Calculated properties

GGA-PBEsol run on Li2HOCl (space group Pnma) finished: conduction-band effective mass = 0.57 m_e
GGA-PBEsol run on spinel CdCr₂S₄, -0.5% isotropic strain within the (001) plane finished: largest local magnetic moment (spin contribution) = 2.911 Bohr magnetons; vs measured: unstrained CdCr2S4 (normal cubic spinel, Fd-3m): ordered moment 3 μB (single crystal, for Cr, 2 K, SQUID magnetometry)
GW (G₀W₀@PBE) run on Mo2S3Se (space group P3m1) finished: calculated minimum vertical band gap = 1.697 eV
GFN1-xTB (tight binding) run on 21R-SiC (space group R3m), -2% biaxial strain in the (0001) plane finished: cell volume per atom = 10.9 Å3/atom; vs measured: unstrained SiC (P3m1): volume 10.34 Å³/atom (diffraction)
PBEsol+U run on normal spinel MnGa₂O₄ (remark: doubtful) finished: hole conductivity effective mass (directional harmonic mean) = 2.756 m_e
RPBE run on ZnO (space group P4₂/mnm, tetragonal), +2% strain applied along the [001] axis finished: cell volume per atom = 13.5 Å3/atom; vs measured: unstrained ZnO (P63mc): volume 11.90 Å³/atom (293 K, diffraction)
GLLB-SC run on Cd6S5Se (space group Cm), +3% biaxial strain in the (001) plane, other dimensions held finished: calculated energy band gap = 2.03 eV
GGA-PBEsol run on SrLaCuO₄ (space group Cmmm, orthorhombic), -0.8% isotropic strain within the (001) plane finished: DOS within ~0.4 eV of E_F = 0.250 states/eV per atom, total energy per atom referenced to zero strain = 1.355 meV atom⁻¹
DFT-LDA run on LaCo2As2 (space group I4/mmm), -1.5% biaxial strain in the (001) plane finished: DOS at E_F = 0.652 states/eV per atom, degree of spin polarisation around E_F = 17.13 %, largest local magnetic moment (spin contribution) = 0.619 Bohr magnetons, ⟨σ_∥⟩ (tension positive) = -1.550 GPa
PBE+D3(BJ) run on ZrTiSn₂S₈ (space group P2/m, monoclinic), at the lattice parameters of ZrTiSn₂Se₈ finished: calculated energy band gap = 0.00 eV
r2SCAN+rVV10 run on Ge₂Sb₄SeTe₇ (space group Cm, monoclinic), -2.4% uniaxial deformation along [010], cell otherwise fixed finished: average nearest-neighbor distance = 2.924 Å, minimum distance from Te to its nearest neighbors = 2.781 Å, maximum distance from Te to its first-shell neighbors = 3.287 Å
GGA-PBEsol run on SnPt₂S₆, two-dimensional (2D) nanosheet finished: formation enthalpy = -0.44 eV/atom
vdW-DF-cx run on Ge₃Ga₂Te₆ (space group R3m, rhombohedral) finished: formation enthalpy = -0.17 eV/atom
GGA-PBEsol run on double perovskite Sr₂GaTaO₆ (space group Fm3̄m, cubic), +3% isotropic strain within the (110) plane (remark: without LO-TO splitting) finished: highest optical phonon frequency at Γ = 815 1/cm
DFT-LDA run on ordered NbW₀.₅Mo₀.₅ (space group P2/m, monoclinic) finished: incompressibility = 252 GPa
PET-OMat-S (machine-learned potential) run on Fe6CoNi (space group Amm2), +0.5% biaxial strain in the (001) plane finished: cell volume per atom = 11.6 Å3/atom
GGA-PBE run on Sm₂CoZn₄Sn (space group Cmcm, orthorhombic) finished: formation enthalpy = -0.35 eV/atom
PET-OMat-S (machine-learned potential) run on Ce₄MnFe₃Si₄ (space group P4̄m2, tetragonal) finished: cell volume per atom = 18.2 Å3/atom
MACE-MPA-0 (machine-learned potential) run on Li2NaCrF6 (space group Fm-3m) finished: cell volume per atom = 14.1 Å3/atom
MACE-MPA-0 (machine-learned potential) run on PbC₃O₈ (space group Cmmm, orthorhombic) (remark: without LO-TO splitting) finished: highest optical phonon frequency at Γ = 1168 1/cm
HSE06@PBE run on Y₂TaNbO₈ (space group C2, monoclinic) finished: calculated energy band gap = 5.69 eV
DFT-LDA run on ordered In₀.₂₅Ga₀.₇₅Te (space group P3m1, trigonal), -0.8% isotropic strain within the (0001) plane finished: calculated minimum vertical band gap = 0.280 eV
SevenNet-l3i5 (machine-learned potential) run on perovskite-type RbNbO3 (space group Amm2) finished: cell volume per atom = 14.5 Å3/atom; vs measured: volume 13.63 Å³/atom (300 K, diffraction)
GGA-PBEsol run on Li₃Al₂ (space group R3̄m, rhombohedral) finished: a = 4.441 Å, unit-cell parameter c = 14.10 Å, calculated density = 1.546 g/cc, average nearest-neighbor distance = 2.724 Å, minimum distance from Li to its nearest neighbors = 2.729 Å, maximum distance from Li to its first-shell neighbors = 3.230 Å; vs measured: a = 4.508, c = 14.259 Å
PBE+U run on WVO₄ (space group I4̄m2, tetragonal), initialized in the I4̄m2 phase finished: magnetic moment per atom = 0.43 μB per atom
PET-OMat-S (machine-learned potential) run on TaMnGe₄ (space group C2/m, monoclinic), +2.4% strain applied along the [010] axis finished: total energy per atom referenced to zero strain = 2.608 meV atom⁻¹, tension-positive uniaxial stress = 2.493 GPa
Stillinger-Weber (force field) run on ordered ZnSe₀.₇₅Te₀.₂₅ (space group P3m1, trigonal) finished: incompressibility = 76 GPa
MACE-MPA-0+D3(BJ) (machine-learned potential) run on wurtzite InSb (remark: without LO-TO splitting) finished: highest optical phonon frequency at Γ = 182 1/cm; vs measured: InSb (zincblende, F-43m): highest zone-centre phonon 179.6 cm⁻¹ (300 K, polarized micro-Raman)
GGA-PBEsol run on MgZnAs₂O₇ (space group C2, monoclinic) finished: a = 10.39 Å, unit cell dimension b = 8.626 Å, unit-cell parameter c = 6.388 Å, calculated density = 4.497 g/cc, average nearest-neighbor distance = 1.767 Å, β angle of the conventional unit cell = 115.0 °
r2SCAN+rVV10 run on dhcp Al finished: DOS within ~0.2 eV of E_F = 0.360 states/eV per atom, energy relative to fcc = 16.34 meV atom⁻¹
PET-OMat-S (machine-learned potential) run on Sr₂PdO₃ (space group Immm, orthorhombic), +3.6% (001) biaxial strain, out-of-plane dimension fixed finished: frequency of the lowest Γ-point optical mode (negative values denote imaginary frequencies) = -71.51 1/cm
DFT-LDA run on In2GaSbN4 (space group P3m1) (remark: doubtful: it includes the strain energy of another functional's geometry) finished: formation enthalpy = -0.14 eV/atom